Calculated properties

HfTaS3Se, niobium substituting for tantalum (Nb_{Ta}) in a sheet, 1 in 6 by HISS → calculated maximum bandgap in the neighbourhood of the Fermi energy 0.564 eV, calculated electronic gap between occupied and empty levels 0.129 eV
MgZrPtPd [F-43m], (110) facet, 13.7 Å film by r2SCAN+D3(BJ)+SOC (remark: doubtful) → mean density of states in a window of roughly ±0.2 eV centred on E_F 0.609 states/eV per atom
NbPtAu [Cmcm] by mBEEF → mean density of states in a window of roughly ±0.2 eV centred on E_F 0.562 states/eV per atom
rhombohedral perovskite lanthanum aluminium oxide, boron substituting for aluminum (B_{Al}), 1 in 8 by PBEsol → calculated maximum bandgap in the neighbourhood of the Fermi energy 3.577 eV, calculated electronic gap between occupied and empty levels 3.577 eV; vs measured: undoped LaAlO3 (R-3c): band gap = 5.6 eV (single crystal, optical measurement)
rhombohedral dibismuth tritelluride, sodium substituting for bismuth (Na_{Bi}), 1 in 14 by HSE06 (remark: doubtful: it includes the strain energy of another functional's geometry) → energy of substitution 0.3 eV
ZrCuGa [F-43m], neutral Zr vacancy, 48-atom cell by OFR2 → mean density of states in a window of roughly ±0.4 eV centred on E_F 0.490 states/eV per atom
MgCu3Zn2, thin (10-10)-oriented layer, about 11 Å thick, with Ni for the outermost Cu by vdW-DF2 → work function Φ 4.0 eV
La2AgZn4Ge3 [C222], indium substituting for germanium (In_{Ge}) (4-fold site), 1 in 9 by r²SCAN → a 6.120 angstrom, unit-cell parameter b 6.118 angstrom, lattice constant c 10.67 angstrom, average distance from the dopant site to its 4 nearest neighbors 2.668 angstrom, change in cell volume per atom 1.151 %
Ca2Mg3Zn [P63/mmc], neutral Mg vacancy, 36-atom cell by r2SCAN+D4 → mean density of states in a window of roughly ±0.4 eV centred on E_F 0.556 states/eV per atom
SiSe [Cmc21], sheet, 2 layers by rVV10 → E_vac − E_CBM 4.2 eV
Na2CdSTe [P3m1], (11-20) facet, 11.4 Å film by PBEsol → surface energy 0.4 J m⁻²
MnHfSb2 [P-3m1], (10-10) facet, 3.4 Å film by r²SCAN (remark: doubtful) → work function Φ 4.7 eV
BaSr2Zn [C2/m], neutral barium vacancy (V_{Ba}), 32-atom cell, from the pure elements by r2SCAN+D3(BJ)-ATM → ΔE_f 1.7 eV
Ti3TaCo8 [P-4m2], Hf substituting for Ti (next to 12 Co, 2 Ta and 2 Ti), 1 in 6 by PBEsol (remark: doubtful) → total spin moment m_s of the cell 2.098 μ_B
RbAlSe2 [Ama2] by r²SCAN → volume per atom 36 Å^3/atom
LaYNi2O5 [Pm] by WC → calculated VBM–CBM gap 0.7 eV
La5Ag4Al [P4/mmm], (101) surface, 11.0 Å film by HISS (remark: doubtful: it includes the strain energy of another functional's geometry) → surface energy 1.0 J m⁻²
Ca4Mg6Zn3In [P1] by PET-MAD-S 1.6 (machine-learned potential) → volume per atom 25 Å^3/atom
TlCdSbBr6 [P312], (11-20) surface, 7.1 Å film by HSE06 → E_vac − E_CBM 3.3 eV
TiV2 [I4/mmm], (110) surface, 6.4 Å film by HSE06 → work function Φ 4.8 eV
SrZnBiSb [C2/m], neutral strontium vacancy (V_{Sr}), 32-atom cell by HSE06 → calculated electronic gap between occupied and empty levels 0.000 eV
LaZr2Ga2 [I4/mmm], (100) facet, 6.4 Å film by AM05 → mean density of states in a window of roughly ±0.2 eV centred on E_F 1.157 states/eV per atom
Cr4AuGeC2 [P-6m2], (11-20) surface, 5.8 Å film by PBEsol → average nearest-neighbor distance 2.069 angstrom, distance between the top and bottom atomic planes of the slab 4.366 angstrom, shortest interatomic distance 1.875 angstrom
InAuAs2 [C2/m], (010) surface, 3.7 Å film by HISS → valence band maximum below the vacuum level 4.9 eV
ordered Si0.5Ge0.5 [P4_122], neutral germanium vacancy (V_{Ge}), 64-atom cell, Si-rich by r²SCAN → ΔE_f 3.5 eV
Ga3Al2BAs6 [P1], cadmium substituting for aluminum (Cd_{Al}) (site 1 of 2), 1 in 4 by r²SCAN → energy of substitution 1.7 eV
Sc4Rh7Ge6 [Im-3m], aluminum substituting for germanium (Al_{Ge}), 1 in 12 by r²SCAN → energy of substitution 0.2 eV
Zn3Ga2Si3N8 [Cmm2], aluminum substituting for zinc (Al_{Zn}) (4-fold site), 1 in 6 by r²SCAN → a 6.189 angstrom, unit-cell parameter b 6.210 angstrom, lattice constant c 8.861 angstrom, average distance from the dopant site to its 4 nearest neighbors 1.891 angstrom, change in cell volume per atom -0.725 %
FeCo8 [I4/mmm], (100) surface, 14.8 Å film by r²SCAN → magnetic moment 1.9 μ_B/atom
Ti4CSb2 [I4/mmm], (001) facet, 21.0 Å film by PET-OMAD-S (machine-learned potential) → surface energy 0.5 J m⁻²
K2S2O5 [P2_1/m], (010) facet, 9.2 Å film by HSE06 → calculated VBM–CBM gap 4.5 eV
gadolinium orthoniobate [I4_1/a], (101) facet, 4.7 Å film by PBEsol → average nearest-neighbor distance 1.950 angstrom, distance between the top and bottom atomic planes of the slab 3.645 angstrom, shortest interatomic distance 1.828 angstrom